When the (101) surface plane of Nb₄PdTa₅ (space group P4/mmm) (12.8 Å film) is calculated with HSE06, the calculated band gap is 0.00 eV. When a (010) film of MgCdS2 (about 13 Å thick, with Hg for the outermost Mg) is calculated with r²SCAN, the calculated band gap is 0.00 eV. When the (110) surface plane of Al₅Co₄Ir (space group P4/mmm) (8.1 Å film) is calculated with HSE12s, the calculated band gap is 0.00 eV. When Mg2CdSe2Te (space group Cmc21) is calculated with PBEsol, the calculated band gap is 1.78 eV. When the (101̄0) surface plane of In₃Pd₂Sc₃ (space group P6̄2m) (19.2 Å film) is calculated with HSE06, the calculated band gap is 0.00 eV. We ran r²SCAN on CsI₂Br (cesium bromodiiodide) (space group Pnma) and found that its calculated band gap is 2.21 eV. When a film, in (110) orientation, of AuPd₂Zn (about 9 Å thick, with Cu for the outermost Au) is calculated with HSE03, the calculated band gap is 0.00 eV. We ran HSE06 on the (100) surface plane of InPd₇Sb₂ (space group I4/mmm) (8.0 Å film) and found that its calculated band gap is 0.00 eV. We ran MS-B86bl on the (110) surface plane of AgBaS₂ScSe (space group Cmcm) (7.7 Å film) and found that its calculated band gap is 2.22 eV. When the (001) surface plane of Al₂Fe₈Si (space group C2/m) (5.3 Å film) is calculated with N12, the calculated band gap is 0.00 eV. We ran HSE06 on Ag4Au4Sn (space group Imm2) and found that its calculated band gap is 0.00 eV. When AgAlHg₂Se₄ (space group I4̄2m) is calculated with PBEsol, the calculated band gap is 0.00 eV. When the (110) surface plane of La₂OSe₂ (space group Cmc2₁) (4.0 Å film) is calculated with optPBE-vdW, the calculated band gap is 1.55 eV. When CoIr₂Zr (space group C2/m) is calculated with LDA, the calculated band gap is 0.00 eV. We ran MS1 on the (001) surface plane of NZr₂ (space group I4₁/amd) (4.8 Å film) and found that its calculated band gap is 0.00 eV. We ran HSE06 on Cd₂PoS (space group I4̄2d) and found that its calculated band gap is 0.76 eV. When the (100) surface plane of ordered In₀.₈Al₀.₂P (space group I4̄m2) (6.1 Å film) is calculated with HSE06, the calculated band gap is 1.17 eV. In the lab, In0.8Al0.2P (P63mc) shows a band gap of 1.8 eV (nanostructure, 300 K, broad cathodoluminescence peak assigned to the shell). When Ba4CuZn (space group P4/mmm) is calculated with HSE06, the calculated band gap is 0.00 eV. When Li6Be3Si2Ge (space group Imm2) is calculated with HSE06, the calculated band gap is 0.68 eV. When the (11-20) surface of MgZnGa (space group P-6m2) (10.8 Å film) is calculated with HSE06, the calculated band gap is 0.00 eV. When the (101) surface of AuAg2S2 (space group I4/mmm) (3.6 Å film) is calculated with HSE06, the calculated band gap is 0.00 eV. When Ba₃F₁₂Mg₂Pb (space group Amm2) is calculated with HSE06, the calculated band gap is 7.18 eV. We ran r²SCAN on CsTiO6I (space group P312) and found that its calculated band gap is 2.52 eV. When Bi₃CuO₆ (space group P2/m) is calculated with r²SCAN, the calculated band gap is 0.73 eV.